| formula | symmetry | functional | remark | result | measured |
|---|---|---|---|---|---|
| TaTiSi₂P₂ | P4mm | BEEF-vdW | - | heat of formation -0.6 eV/atom | - |
| Hg₅ZnS₂Te₄ | P3m1 | DFT-PBEsol | - | lowest ω_opt(Γ) (< 0 if imaginary) 13.49 1/cm | - |
| Cs₂K₂Mg₄Bi₃Sb | I4mm | PET-OMat-S (machine-learned potential) | - | lowest ω_opt(Γ) (< 0 if imaginary) 47.51 1/cm | - |
| Zr₂HgI₂Br₂ | C2/m | DFT (r2SCAN) | - | mass per unit volume 5.658 g/cm3; mean nearest-neighbor separation 2.961 angstrom; unit-cell parameter a 19.50 angstrom; b 3.641 angstrom; unit cell dimension c 6.622 angstrom; angle between the a and c axes of the conventional cell 95.97 degrees | - |
| intermetallic BaIr₂Pd | R3m | vdW-DF-C09 | - | mean density of states in a window of roughly ±0.2 eV centred on EF 1.064 states/eV per atom; avg. Fermi velocity vF 2.360 10⁵ m/s | - |
| CaZrIr2 | P4/mmm | hybrid DFT (HSE06) | doubtful | mean density of states in a window of roughly ±0.2 eV centred on EF 0.311 states/eV per atom; avg. Fermi velocity vF 6.251 10⁵ m/s | - |
| TiAuAl2 | P4/mmm | hybrid DFT (HSE06) | - | volume 16 Å³/atom | - |
| intermetallic Cu₇Co | Fm3̄m | HISS | not the ground state; without LO-TO splitting | ω_max(Γ) 250 1/cm | - |
| CuAgAl₂S₂Se₂ | P1 | DFT-PBEsol | - | transverse wave speed cT in a polycrystalline solid 2.399 km s⁻¹; Debye temperature (elastic) 291.4 K | - |
| Pb₃SeO₄I₂ | Amm2 | DFT (r2SCAN) | without LO-TO splitting | ω_max(Γ) 587 1/cm | - |
| MoP | P-6m2 | DFT-PBEsol | - | Debye temperature (elastic) 604.1 K | Debye temperature = 573 K (hexagonal WC-type, single crystal, calorimetric, specific heat) |
| Sr₂TeCl₂ | P3̄m1 | DFT-PBEsol | - | stiffness matrix element C33 50.09 GPa; stiffness matrix element C44 25.09 GPa; ν (Hill average) 0.297; longitudinal acoustic velocity (polycrystalline average) 3.859 km s⁻¹; transverse wave speed cT in a polycrystalline solid 2.073 km s⁻¹; Debye temperature (elastic) 219.3 K | - |